Computed values

- Y2Cl2I3Br (P1, triclinic): PET-OMat-S+D3(BJ) (machine-learned potential) lowest zone-center optical phonon frequency (negative if imaginary) 35.63 cm⁻¹
- Hf3TiSe5Te3 (P3m1), at 2 GPa: rVV10 volume per atom 25.6 Å³/atom
- orthorhombic CaGeO3 perovskite, -2.25% biaxial strain in the (100) plane: r²SCAN longest Ca–X distance (X = first-shell neighbor) 2.545 Å, (100) out-of-plane strain 1.682 %
- Zn2AgMgSe4 (I-42m, tetragonal): WC E_form -0.56 eV atom⁻¹
- TaTi2ZrN4 (P2/m, monoclinic): SevenNet-0 (machine-learned potential) E_form -1.56 eV atom⁻¹
- 1T-VSe2 (P-3m1), -1% uniaxial strain along [0001]: HSE12s magnetic moment 0.47 μ_B/atom
- Sr2SiGeO6 (Fm-3m, cubic): MS0 volume per atom 10.5 Å³/atom
- Sn2ZnTi6 (P-62m, hexagonal): r²SCAN DOS near E_F (about ±0.2 eV) 0.917 states/eV per atom
- HfBa6O8 (Fm-3m, cubic): r2SCAN+rVV10 volume per atom 20.5 Å³/atom
- MgO2 (Pa-3, cubic): MACE-MPA-0 (machine-learned potential) volume per atom 9.9 Å³/atom
- Al2RuRh (Fm-3m, cubic): r²SCAN E_form -1.01 eV atom⁻¹
- Al2Cu2SeS3 (C2, monoclinic): GGA-PBEsol B_0 86 GPa
- AlGaCuZn (Cmme, orthorhombic): HSE DOS near E_F (about ±0.2 eV) 0.257 states/eV per atom
- Ga2Cd6N (Fm-3m, cubic), on the lattice of Mg6Ga2N: r²SCAN average nearest-neighbour interatomic distance 2.426 Å, mean first-shell distance at the Cd site 2.254 Å
- Cu3AsS4 (P-43m, cubic): GGA-PBEsol E_form -0.24 eV atom⁻¹ [measured: Cu3AsS4 (Pmn21): formation enthalpy = -172.2 kJ/mol (powder, 298 K, EMF)]
- SnNi4Ag (F-43m, cubic): GGA-PBEsol isotropic Poisson ratio (VRH) 0.379, longitudinal wave velocity of the polycrystalline aggregate 4.808 km/s, isotropic aggregate V_S 2.122 km/s, elastic-constant Debye temperature T_D 303.7 K
- ZnMg3O4 (Pmmm, orthorhombic), -1% uniaxial strain along [010]: DD-RSH-CAM theoretical smallest valence-to-conduction band gap at the same k-point 7.187 eV
- NaCsPH (P3m1, trigonal): DD-r2SCANH theoretical E_g 2.67 eV
- ScSn2NbO6 (Amm2): GGA-PBEsol volume per atom 13.7 Å³/atom
- ZnHg2MgTe4 (P-4m2, tetragonal): HSE calculated density 6.247 g/cc, average nearest-neighbour interatomic distance 2.763 Å, unit-cell parameter a 4.550 Å, c 12.86 Å, average distance from the Mg site to its 4 nearest neighbors 2.788 Å
- PdNiRu2P2 (P-4m2, tetragonal): DFT-LDA alloy formation enthalpy from the F-43m parent compounds RuPdP and RuNiP 18.55 meV/atom
- InAl2N3 (I-4m2), +1% biaxial strain in the (001) plane: GGA-PBEsol (remark: without LO-TO splitting) highest phonon wavenumber at q = 0 (without LO–TO splitting) 702 cm⁻¹
- InIr2Ti (I4/mmm, tetragonal): DFT-LDA E_form -0.59 eV atom⁻¹
- CaSnCl4 (C2/m), on the lattice of CaSnBr4: r2SCAN+rVV10 (remark: without LO-TO splitting) highest phonon wavenumber at q = 0 (without LO–TO splitting) 230 cm⁻¹
- MgRb2H4 (I4/mmm, tetragonal), on the lattice of Cs2MgH4: r²SCAN theoretical smallest valence-to-conduction band gap at the same k-point 3.848 eV
- Zn2AgLa (R-3m, rhombohedral): GGA-PBEsol (remark: without LO-TO splitting) highest phonon wavenumber at q = 0 (without LO–TO splitting) 179 cm⁻¹
- PtZn3 (Pmm2): GGA-PBEsol (remark: without LO-TO splitting) highest phonon wavenumber at q = 0 (without LO–TO splitting) 222 cm⁻¹
- AlSr (I4/mmm, tetragonal): HSE DOS near E_F (about ±0.2 eV) 0.578 states/eV per atom
- Ir2AlSc (P4/mmm, tetragonal): GGA-PBEsol isotropic aggregate V_S 2.779 km/s, elastic-constant Debye temperature T_D 376.9 K
- AuY (Cmcm, orthorhombic): r2SCAN+SOC DOS near E_F (about ±0.2 eV) 0.640 states/eV per atom, ⟨v_F⟩ 3.632 10⁵ m/s
- NbAs (P4/nmm, tetragonal): PBEsol+DMFT maximum long-time d-shell magnetic moment in the paramagnetic phase 0.067 μ_B, largest unscreened (instantaneous) d-shell local moment 1.702 μ_B, quasiparticle mass enhancement 1.082
- Cu2MgSiSeTe3 (Cm): r2SCAN+SOC directionally averaged hole effective mass (harmonic mean) 0.272 m_e